## AgCu3S2 (space group R-3m, no. 166), on the lattice of NaCu3S2
r2SCAN meta-GGA results
density of states within about 0.2 eV of the Fermi energy: 0.073 states/eV per atom

## In5AlP3Sb3 (space group Amm2, no. 38)
DFT (PBEsol) results
mean atomic volume: 23.5 Å3/atom

## TiSn2Te6 (space group R-3, no. 148), R3 order with 33% unlike pairs
PET-OMat-S (machine-learned potential) results
remark: doubtful: it includes the strain energy of another functional's geometry
formation energy from the elements: -0.28 eV/atom

## Fe9Co2Pt (space group P4/mmm, no. 123)
r2SCAN meta-GGA results
density of states within about 0.4 eV of the Fermi energy: 0.432 states/eV per atom
spin polarisation in the vicinity of the Fermi level: -40.43 %
shear modulus (VRH average): 96.81 GPa
Young's modulus (Voigt–Reuss–Hill average): 249.0 GPa
second-order elastic constant C11: 330.2 GPa
second-order elastic constant C12: 95.11 GPa

## ZrNi4Sb (space group F-43m, no. 216)
SOGGA results
net spin moment: 0.16 μB per atom

## C16H8N2 (space group P-1, no. 2), at 3 GPa
DD-r2SCANH results
computed band gap: 2.44 eV

## PuRh3 (space group Pm-3m, no. 221), +3.6% biaxial strain in the (111) plane, other dimensions held
DFT-LDA results
density of states within about 0.2 eV of the Fermi energy: 4.849 states/eV per atom
average band velocity magnitude at EF: 0.844 10⁵ m/s

## TiSe2 (space group P6_3mc, no. 186), at 1 GPa
HSE06+D3(BJ) results
computed band gap: 0.00 eV
observed: TiSe2 (1T, normal state (1x1x1), P-3m1) at ambient pressure: band gap = 0.08 eV (300 K, ARPES)

## NbCrSe5 (space group P2_1/m, no. 11)
rev-vdW-DF2 results
density of states within about 0.4 eV of the Fermi energy: 0.314 states/eV per atom
spin polarisation in the vicinity of the Fermi level: 48.99 %
highest spin magnetic moment among all atomic sites: 2.732 μ_B

## tetragonal CaTiO3, +2.4% uniaxial strain along [100], other dimensions held
DFT-LDA results
remark: doubtful
me*: 0.84 m₀

## Sc8SnGe3N2 (space group Amm2)
PET-OMat-S (machine-learned potential) results
mean atomic volume: 19.1 Å3/atom

## ordered AuAl0.5Ga0.5O2 (space group R-3m, no. 166)
r2SCAN meta-GGA results
formation energy from the elements: -1.70 eV/atom